Computed values

According to r2SCAN, EuSnNAs (space group P3m1, trigonal) (remark: doubtful: it includes the strain energy of another functional's geometry) has a ΔHf of -0.07 eV/atom.

At the PET-OMat-S (machine-learned potential) level, tetragonal Mo5Si3 (space group I4/mcm) shows a cell volume per atom of 14.6 A^3/atom. When it is measured, the volume is 14.17 Å³/atom (diffraction).